Rh2Cu (I4/mcm) | DFT-PBEsol | energy of formation: 0.31 eV per atom
lead zirconium oxide PbZrO3 (#38) | DFT-PBE | energy of formation: -2.48 eV per atom
Ge2SbScSe5 (#156) | DFT-r2SCAN (remark: doubtful: it includes the strain energy of another functional's geometry) | energy of formation: -0.67 eV per atom
TiSeN2S (#119) | DFT-PBE | energy of formation: 0.05 eV per atom
HfVTi2O8 (Cmmm) | TPSS (remark: doubtful: it includes the strain energy of another functional's geometry) | energy of formation: -2.95 eV per atom
Nb3Ag2S6Te (#38) | DFT-PBEsol | energy of formation: -0.92 eV per atom
CuSe (P63mc) | revPBE (remark: doubtful: it includes the strain energy of another functional's geometry) | energy of formation: -0.06 eV per atom [measured: CuSe (P63/mmc): formation enthalpy -39.6 kJ/mol (at 298 K, by calorimetry)]
intermetallic Ni3Cu3Sn2 (#166) | DFT-PBEsol (remark: doubtful: it includes the strain energy of another functional's geometry) | energy of formation: -0.08 eV per atom
rock-salt PbSe (Fm-3m) | PET-MAD-S 1.6 (machine-learned potential) | energy of formation: -0.69 eV per atom [measured: formation enthalpy -102.9 kJ/mol (298 K)]
Zr4HfC2N3 (#8) | PET-MAD-S 1.6 (machine-learned potential) | energy of formation: -1.68 eV per atom
intermetallic Hf2Y (#166) | PET-MAD-S 1.6 (machine-learned potential) | energy of formation: 0.11 eV per atom
hafnium titanium chromium germanide Hf2TiCr2Ge3 (#63) | DFT-PBE | energy of formation: -0.35 eV per atom
trigonal Sc3LaB4O12 | MACE-MPA-0+D3(BJ) (machine-learned potential) | energy of formation: -3.26 eV per atom
thorium manganese selenide ThMnSe3 (#63) | SevenNet-l3i5 (machine-learned potential) (remark: not the ground state) | energy of formation: -1.22 eV per atom
VNa4SiF12 (#166) | optB86b-vdW (remark: doubtful: it includes the strain energy of another functional's geometry) | energy of formation: -3.03 eV per atom
barium hafnium sulfide BaHfS3 (#140) | DFT-PBE | energy of formation: -1.85 eV per atom
La4N2S3 (#58) | SevenNet-l3i5 (machine-learned potential) | energy of formation: -1.97 eV per atom
Nb2VCN2 (#156) | DFT-r2SCAN | energy of formation: -0.97 eV per atom
InAu7O4 (C2/m) | MACE-MPA-0 (machine-learned potential) | energy of formation: -0.12 eV per atom
SrBa2TeO6 (#148) | WC (remark: doubtful: it includes the strain energy of another functional's geometry) | energy of formation: -2.42 eV per atom
LiCuClBr (R3m) | DFT (LDA) (remark: doubtful: it includes the strain energy of another functional's geometry) | energy of formation: -1.17 eV per atom
PbCdI4 (R-3m) | DFT (LDA) | energy of formation: -0.95 eV per atom
Zn4Sb2S (P4/mmm) | PET-MAD-S 1.6 (machine-learned potential) | energy of formation: 0.06 eV per atom
intermetallic CoNi2Al (#166) | DFT-PBE | energy of formation: -0.13 eV per atom
Ca3Ag3AsP2 (P3) | r2SCAN+D3(BJ)-ATM | energy of formation: -0.91 eV per atom
AlV2C MAX phase | MACE-MPA-0 (machine-learned potential) | energy of formation: -0.54 eV per atom [measured: formation enthalpy -188.3 kJ/mol (298 K, from measured equilibrium temperature)]
Ca4Sc2Mn2O11 (P4/mmm) | DFT-r2SCAN (remark: not the ground state; doubtful: it includes the strain energy of another functional's geometry) | energy of formation: -2.90 eV per atom
intermetallic Fe3Li (#221) | PET-OMat-S (machine-learned potential) | energy of formation: 0.22 eV per atom
Ni3PdGe2Si2 (#6) | DFT-PBE (remark: doubtful: it includes the strain energy of another functional's geometry) | energy of formation: -0.38 eV per atom
ScGe2TaO6 (#38) | DFT-PBE (remark: doubtful: it includes the strain energy of another functional's geometry) | energy of formation: -2.30 eV per atom
GeSi3O8 (#71) | DFT-PBE | energy of formation: -2.35 eV per atom
Ti4GaC2Bi (#187) | DFT-PBE | energy of formation: -0.66 eV per atom